Computed values

According to r2SCAN+rVV10, Mg2PoTe (I-42d) has a mean atomic volume of 34.8 Å3/atom.
According to DD-r2SCANH with spin-orbit coupling, chalcopyrite silver aluminium sulfide has a theoretical E_g of 3.78 eV. Measurements on it find a band gap of 3.13 eV (single crystal, room-temperature gap).
At the DFT (PBE) level, Fe2RbTe3 (Cmcm) shows a mean atomic volume of 32.4 Å3/atom.
At the r2SCAN+rVV10 level, GdLi3Cl6 (C2) shows a formation energy of -2.31 eV atom⁻¹.